Computed values

According to WC, K2SrSnS4 (I-42m) has a calculated E_g^dir of 2.404 eV.
At the SCAN+rVV10 level, Ga2PSb (Cm) shows a calculated E_g^dir of 0.529 eV.
At the DFT-HSE06 level, HgBe3S2Se2 (Pmm2) shows a calculated E_g^dir of 2.421 eV.
At the HSE06+D3 level, In₂Ca₂S₅ (P-3m1, trigonal) (-0.8% biaxial strain parallel to (0001)) shows a calculated E_g^dir of 1.786 eV, a strain energy per atom of 1.131 meV/atom and a ⟨σ_∥⟩ (tension positive) of -0.836 GPa.
At the DFT-HSE06 level, AlZnAsS (R3m, rhombohedral) (+2% biaxial strain parallel to (10-10)) shows a calculated E_g^dir of 1.999 eV.
At the DFT-PBEsol level, B2NSb (I-42d) shows a calculated E_g^dir of 1.605 eV.
At the DFT (LDA) level, zirconium disulfide (R-3m, rhombohedral) shows a calculated E_g^dir of 1.351 eV.
According to DD-r2SCANH+SOC, Zn₅S₂SeTe₂ (Cm, monoclinic) (-1% biaxial strain parallel to (001)) has a calculated E_g^dir of 2.244 eV.
According to revPBE0, MgZn2In2Se6 (P1) (+2% biaxial strain in the (100) plane, other dimensions held) has a calculated E_g^dir of 2.626 eV.
According to DFT-PBEsol, AlGaAsSb (P3m1, trigonal) (-2.4% biaxial strain parallel to (0001)) has a calculated E_g^dir of 0.372 eV.
According to DFT-HSE06, BaLaS2F (P4/nmm) (-0.5% biaxial strain in the (100) plane) has a calculated E_g^dir of 1.290 eV, a strain energy per atom of 0.408 meV/atom and a ⟨σ_∥⟩ (tension positive) of -0.503 GPa.
At the GW (G₀W₀@HSE06) level, AgYOSe (R-3m, rhombohedral) shows a calculated E_g^dir of 1.936 eV.
According to DFT-r2SCAN, Cd3Mg2SeTe4 (I-4m2) (at 4 GPa) has a calculated E_g^dir of 1.830 eV.
At the DFT-HSE06 level, Hg₄BeSe₅ (I-4, tetragonal) (-1% biaxial strain parallel to (001)) shows a calculated E_g^dir of 0.582 eV, a strain energy per atom of 0.967 meV/atom and a ⟨σ_∥⟩ (tension positive) of -0.599 GPa.
At the rVV10 level, InBi₃S₆ (R3m, rhombohedral) ((0001) biaxial strain, ε_∥ = +4.5%, ε_⊥ = 0) shows a calculated E_g^dir of 0.524 eV.
According to LC-ωPBE, TiAg₃F₇ (Cm, monoclinic) has a calculated E_g^dir of 9.735 eV.
According to DFT-HSE06, TeSe₃O (P1, triclinic) ((010) biaxial strain, ε_∥ = +2%, ε_⊥ = 0) has a calculated E_g^dir of 2.332 eV.
According to DFT-HSE06, MgLuNO (P4/mmm, tetragonal) ((110) biaxial strain, ε_∥ = +3%, ε_⊥ = 0) has a calculated E_g^dir of 2.189 eV.
At the DFT-PBEsol level, GaIn₄P₄As (I-4m2, tetragonal) (under an applied pressure of 1 GPa) shows a calculated E_g^dir of 0.501 eV.
According to DD-r2SCANH, hafnium germanate (Cmmm, orthorhombic) (+2% biaxial strain parallel to (001)) has a calculated E_g^dir of 4.097 eV.
At the DFT-HSE06 level, HgLi₂GeS₂Se₂ (C2, monoclinic) shows a calculated E_g^dir of 2.301 eV.
According to DFT-HSE06, rhombohedral germanium telluride (-0.8% biaxial strain parallel to (10-10)) has a calculated E_g^dir of 1.022 eV.
According to HSE06+D3, gamma-InSe (R3m) (+3.38% shear strain between [1-100] and [11-20]) has a calculated E_g^dir of 1.208 eV, a strain energy per atom of 2.616 meV/atom and a shearing stress (τ) of 0.829 GPa. Experiment gives unstrained InSe (rhombohedral, R3m) a smallest direct gap of 1.35 eV.
According to DFT-HSE06, BeBa₂N₂ (I4/mmm, tetragonal) (under uniaxial strain of +0.75% in the [100] direction) has a calculated E_g^dir of 1.618 eV.
According to HISS+SOC, lead(II) oxide (Fm-3m, cubic) has a calculated E_g^dir of 0.158 eV. Measurements on PbO (P4/nmm) find a smallest direct gap of 2.84 eV (300 K, optical absorption).
According to DFT-HSE06, BaInBi (P3m1) has a calculated E_g^dir of 0.692 eV and a harmonic mean of the directional hole effective masses of 0.191 m₀.
According to rev-vdW-DF2, Zn₃CdO₄ (P-4m2, tetragonal) has a calculated E_g^dir of 0.239 eV. In the lab, Zn3CdO4 (alloy, P63mc) shows a band gap of 2.46 eV (film, near-band-edge luminescence).
According to HISS+SOC, Cs4ZnP2 (R-3m) (-1.6% biaxial strain in the (0001) plane) has a calculated E_g^dir of 2.097 eV.
At the DFT-HSE06 level, tellurium disulfide (C2, monoclinic) (under an applied pressure of 3 GPa) shows a calculated E_g^dir of 1.702 eV.
According to r2SCAN0, Ge₅Si (P3m1, trigonal) (under uniaxial strain of +0.8% in the [0001] direction) (remark: doubtful: the run may have ended in a false, metastable or unconverged electronic or spin state) has a calculated E_g^dir of 1.943 eV.
According to LAK, PtS₂Cl₂ (C2/m, monoclinic) (under uniaxial strain of +0.8% in the [010] direction) has a calculated E_g^dir of 0.993 eV.
At the DD-RSH-CAM level, Cs3RbBr4 (Cmmm) (+3% uniaxial strain along [001]) shows a calculated E_g^dir of 7.552 eV.